Calculated properties

compound, symmetry, experiment, theory, remark, result
Ca₂Nb₂O₇, "Pna2₁, orthorhombic", Ca2Nb2O7 (P21): volume 12.75 Å³/atom (diffraction), r2SCAN meta-GGA, -, atomic volume 13.0 Å³ per atom
(110)-oriented RbIrTaO₆ surface, "P4₁22, tetragonal", -, r2SCAN meta-GGA, -, ionization potential 5.38 eV
Cu₂PtSc₃O₆, "P3̄m1, trigonal", -, r2SCAN meta-GGA, -, theoretical density 5.99 g/cc; E_compound − E_competing phases 110 meV/atom; cohesive energy 6.06 eV per atom; N(E_F) 0.04 per eV per atom
(202̄1)-oriented ScAs surface, "P6₃/mmc, hexagonal", -, r2SCAN meta-GGA, -, workfunction 4.01 eV
Ag4Bi3, Immm, -, r2SCAN meta-GGA, -, "principal plasma energy ratio ħω_p,mid/ħω_p,max 0.81; solar-weighted absorptance of a planar surface 32 %; light transmittance τ_v of a layer of thickness 10 nm under daylight illumination 20 %; Q_LSP (−ε′/ε″) at 633 nm 0.51; R(633 nm) 67 %; ΔR between polarizations at 633 nm 13 points"
CuPt₃O₄, "Cmmm, orthorhombic", -, r2SCAN+U, the magnetic order is undecided, largest atom-resolved magnetic moment 0.41 Bohr magnetons; magnetization 0.06 T; absolute spin polarisation at the Fermi level 71 %; energy advantage of parallel spin alignment over the best alternative arrangement 3 meV per magnetic atom
LaVO₄, "I4₁/a, tetragonal", -, r2SCAN meta-GGA, -, net spin moment 0.00 μB/atom
CaSi₂B₂O₈, "P1̄, triclinic", -, HSE06 hybrid DFT, -, computed minimum vertical gap between the valence and conduction bands 8.40 eV
LiCaGa2, Cmcm, -, r2SCAN+rVV10, -, net spin moment 0.00 μB/atom
Ca₅IBr₄F₅, "P4/n, tetragonal", -, r2SCAN+rVV10, -, theoretical density 3.91 g/cc; E_compound − E_competing phases 3 meV/atom; cohesive energy 4.80 eV per atom
Zr₃ON, "R3̄, rhombohedral", -, r2SCAN meta-GGA, -, "spread of the SC gap Δ(k) over the FS (r2SCAN, incl. any SOC correction) 28 %; clean-limit London penetration depth (r2SCAN, with any spin-orbit correction) 85 nm; ξ_clean (r²SCAN, incl. spin-orbit coupling correction, if any) 46 nm; product λ⟨ω²⟩ of EPC constant and mean square phonon frequency in r2SCAN, with any SOC correction 680 meV²; logarithmic average phonon frequency ω_log in r2SCAN, including any spin-orbit correction 25.7 meV"
NpWO₆, "P4, tetragonal", -, r2SCAN+U, -, largest atom-resolved magnetic moment 1.02 Bohr magnetons; magnetization 0.00 T; energy advantage of parallel spin alignment over the best alternative arrangement -13 meV per magnetic atom
NiRhBe₆, "Fm3̄m, cubic", -, r2SCAN meta-GGA, -, shear modulus μ 78 GPa; Young's modulus E 202 GPa
FeSeS, "P2₁3, cubic", -, r2SCAN+rVV10, -, atomic volume 14.4 Å³ per atom
SrPbLa₂Ni₂Ru₂O₁₂, "P1, triclinic", -, r2SCAN meta-GGA, -, net spin moment 0.00 μB/atom
Al₄GeO₈, "P4̄m2, tetragonal", -, r2SCAN meta-GGA, -, E_compound − E_competing phases 27 meV/atom